Calculated properties

crystal	space group	system	method	remark	result	experimental value
Al6PAs3Sb2	Pmm2	neutral As vacancy (site 2 of 3), 24-atom cell, from the pure elements	DFT (PBEsol)	doubtful: it includes the strain energy of another functional's geometry	ΔE_f 3.21 eV	-
Ta₃WO₈	C2/m	-	PET-OMAD-S (machine-learned potential)	-	bulk modulus K 268 GPa	-
LaIr₃B₂	P6/mmm	-	r2SCAN meta-GGA	-	cell parameter a 5.570 Å; lattice parameter c 3.100 Å	a = 5.546, c = 3.115 Å (300 K, powder XRD)
TaNbCN	P3m1	P substituting for C, 1 in 9	SCAN	-	average DOS within approximately ±0.4 eV of the Fermi level 0.365 states/eV per atom	-
ordered Ge₁.₅Si₁.₅N₄	R3	O_N center (next to 3 Si), sublattice concentration 1/16	DFT (PBE)	doubtful: it includes the strain energy of another functional's geometry	energy of substitution 0.38 eV	-
CoNi	R-3m	neutral Co-on-Ni antisite, 32-atom cell, Ni-rich	r2SCAN meta-GGA	-	ΔE_f -0.05 eV	-
AlIn3P4	P-43m	neutral P-on-In antisite, 32-atom cell	HSE06 hybrid DFT	-	computed largest energy gap near the Fermi level 0.820 eV; computed energy of the lowest unoccupied state relative to the highest occupied state 0.820 eV	AlIn3P4 (alloy, P63mc): band gap 2.05 eV (nanostructure, 300 K, cathodoluminescence)
GeSc₂Te₄	I-4m2	(100)-oriented surface, 8.9 Å thick layer	DFT (PBE)	-	computed band gap 0.60 eV	-